First-principles data

Task: estimate the r2SCAN+U result for Li$_2$Mn$_3$AlO$_8$ in C2/m, no. 12.
Answer: distance to the next valence band of its spin 1.79 eV

Task: estimate the r2SCAN+rVV10 result for C$_6$H$_{12}$Cl$_2$MnN$_4$O$_2$ in P2$_1$/c, no. 14.
Answer: field gradient Vzz (Mn) -5.77 ×10²¹ V/m², field gradient's asymmetry (Mn) 0.73, quadrupole coupling size (Mn) 46.0 MHz, highest NQR line (Mn) 12.7 MHz, field gradient Vzz (O) -13.8 ×10²¹ V/m² and field gradient's asymmetry (O) 0.75

Task: estimate the r²SCAN result for Lu$_4$AsS$_3$ in I4/mmm, no. 139.
Answer: volume 20.2 Å³/atom

Task: estimate the r²SCAN result for Sr$_6$Ag$_3$Fe$_5$O$_{10}$Se$_4$ in C222, no. 21.
Answer: field gradient Vzz (Se) 14.4 ×10²¹ V/m² and field gradient's asymmetry (Se) 0.06

Q: What does HSE06 give for InGa$_2$N$_3$ in Cmc2$_1$, no. 36?
A: The computed band gap is 2.16 eV.

Task: estimate the r²SCAN result for LuFe$_2$ in P6$_3$/mmc, no. 194.
Answer: magnetisation 0.94 T and spin polarisation at Fermi level -63 %
When LuFe2 (Fd-3m) is measured, the saturation moment per atom is 0.99 μB (4.2 K, saturation magnetization).

Task: estimate the r2SCAN+rVV10 result for Ho$_5$PdSb$_2$ in Pnma, no. 62.
Answer: energy of formation -0.98 eV/atom

Task: estimate the r2SCAN+rVV10 result for Cs$_2$Dy$_2$HfS$_6$ in C2/m, no. 12.
Answer: electron density of states mass 0.79 m_e, effective density of conduction states at 300 K 1.8e+19 per cm³, distance to the next conduction band 0.47 eV, hole mass 0.86 m_e, hole density of states mass 2.1 m_e and effective density of valence states at 300 K 7.4e+19 per cm³